1. SiP<sub>2</sub> [No. 55], free-standing 2D crystal, N = 3 layers: DFT-HSE06 theoretical band gap 1.51 eV [experiment: bulk SiP2 (Pbam): optical gap = 1.89 eV (300 K, optical absorption)]
2. Au<sub>3</sub>TaS<sub>2</sub>Te<sub>2</sub> [No. 35], -0.8% biaxial strain in the (010) plane, indexed on the ordered cell: DFT-HSE06 theoretical widest band gap in the vicinity of the Fermi level 1.644 eV, theoretical electronic gap between occupied and empty levels 1.644 eV